Calculated properties

monoclinic GaPSe₂S₂ in C2 / HSEsol / theoretical E_g^dir: 2.93 eV / ρ_calc: 3.74 g cm⁻³ / energy above the convex hull of competing phases: 6 meV atom⁻¹
tetragonal Ga₂TeS₂ in I4₁md / DFT-HSE06 / theoretical E_g^dir: 3.12 eV
orthorhombic RaMgF₄ in Cmcm / DFT-HSE06 / theoretical E_g^dir: 8.96 eV
wurtzite-derived MgGeN₂ / DFT-HSE06 / theoretical E_g^dir: 4.18 eV / theoretical electronic band gap E_g with SOC included: 4.17 eV / ρ_calc: 4.43 g cm⁻³ / energy above the convex hull of competing phases: -249 meV atom⁻¹; vs measured: density = 4.41 g/cm³ (X-ray density, X-ray powder diffraction); MgGeN2 (Pna21): band gap = 4.28 eV (film, optical transmittance)
α-AgGaO2 in R-3m / DFT-HSE06 / theoretical E_g^dir: 3.45 eV / theoretical electronic band gap E_g with SOC included: 2.02 eV / ρ_calc: 7.23 g cm⁻³ / energy above the convex hull of competing phases: -36 meV atom⁻¹; vs measured: band gap = 2.4 eV (α); AgGaO2 (Pna21): band gap = 2.2 eV (powder)
spinel CdIn₂S₄ / DFT-HSE06 / theoretical E_g^dir: 2.35 eV / theoretical electronic band gap E_g with SOC included: 2.22 eV; vs measured: smallest direct gap = 2.62 eV (300 K, absorption), band gap = 2.3 eV (spinel)
orthorhombic BaLaCuTe₃ in Pnma / DFT-HSE06 / theoretical E_g^dir: 1.41 eV
monoclinic Cs₃Bi₇Se₁₂ in Cm / DFT-HSE06 / theoretical E_g^dir: 1.16 eV